LaIrP (#109), (1 1 0) face, 7.3 Å thin film | r2SCAN | nearest-neighbor distance averaged over all atoms: 2.534 Å | distance between the top and bottom atomic planes of the slab: 5.708 Å | minimum nearest-neighbour distance: 2.268 Å
Mo3B2 (#127), P_B, substituted fraction x = 1/12 | r2SCAN | lattice parameter along the a axis: 6.047 Å | lattice parameter c: 3.165 Å | average nearest-neighbor distance at the doped site: 2.112 Å | change in average atomic volume: 1.831 %
ZrAs2 (#62), V_As^{×} (8-fold site), cell size N_atoms = 24 | LDA | DOS near EF (about ±0.4 eV): 0.256 states/eV per atom
GeC3 (P-4m2) | LDA | bulk modulus B0: 282 GPa
ordered SnS1.5Te0.5 (#156) | r2SCAN | DOS near EF (about ±0.4 eV): 0.227 states/eV per atom
ordered AlP0.5As0.5 (#160), (11-20) face, 5.9 Å thin film | PBE0@PBE | theoretical E_gap: 1.60 eV
ZrTiAl2Sb2 (F222), neutral Ti-on-Sb antisite, 36-atom cell | PBE | DOS near EF (about ±0.4 eV): 0.575 states/eV per atom
Li2BaTa2O7 (#139), V_Ta^{×}, cell size N_atoms = 24 | rSCAN (remark: doubtful) | theoretical widest DOS gap near the Fermi level EF: 0.944 eV
Na4ZnCdS4 (#23) | SCAN (remark: doubtful: it includes the strain energy of another functional's geometry) | E_f: -1.11 eV atom⁻¹
alpha-Hg2MoO4 | LDA | theoretical E_gap: 1.61 eV
Hf3TaSi8 (#21), Ta_Hf^{×} (next to 4 Hf and 10 Si), cell size N_atoms = 24 | PBE | DOS near EF (about ±0.4 eV): 0.257 states/eV per atom
HfPtS4 (#10), sheet, 2-layer | MACE-MPA-0+D3(BJ) (machine-learned potential) (remark: doubtful: the cells may differ in a second way, such as a distortion that only some of them made, so their differences needn't come from the stated change) | cleavage energy: 0.55 J/m^2
Cs2LiGaH4F2 (#12) | LDA | electron effective mass: 0.56 mₑ
wurtzite AlAs (P63mc), (11-20) surface, 4.0 Å film | PBE0@PBE | theoretical E_gap: 3.44 eV [experimental value: bulk AlAs (F-43m): band gap 2.17 eV (300 K, indirect)]
zinc-blende GaN (F-43m) | PET-MAD-S 1.6 (machine-learned potential) | bulk modulus B0: 189 GPa [experimental value: GaN (4-coordinated): bulk modulus 189 GPa]
Sb4S3SeTe2 (Pm) | PET-OMat-S+D3(BJ) (machine-learned potential) | volume per atom: 27.0 Å³ per atom
TaN, (11-20) film, ~7 Å thick, outermost Ta replaced by V | PBEsol (remark: doubtful) | largest on-site spin moment: 1.277 μ_B
c-Si | LDA | volume per atom: 20.0 Å³ per atom [experimental value: volume 20.02 Å³/atom (298 K, diffraction)]
NaBeAs (#194), (11-20) face, 5.7 Å thin film | HSEsol | theoretical Eg^dir: 1.959 eV
Rh3Co7 (#156) | PBEsol | DOS near EF (about ±0.4 eV): 1.167 states/eV per atom | near-EF spin polarization: -21.34 % | largest on-site spin moment: 1.744 μ_B
MoSi2-type Hf2Cu, V_Hf^{×}, (001) biaxial strain ε = -1%, 27-atom cell, Cu-rich limit | PET-OMat-S (machine-learned potential) | formation energy: 2.81 eV
β-Sn3N4, (0001) face, 6.9 Å thin film | r2SCAN | theoretical Eg^dir: 0.337 eV [experimental value: bulk Sn3N4 (Fd-3m): band gap 1.6 eV (powder, soft X-ray absorption and emission spectroscopy)]
In2PSb (R3m), (11-20) surface, 4.4 Å film | PBE | E_vac − E_VBM: 5.09 eV
ordered Sn0.25Ge0.75 (#160), (11-20) face, slab thickness 8.3 Å, H-passivated | PBEsol | electron affinity (EA): 3.72 eV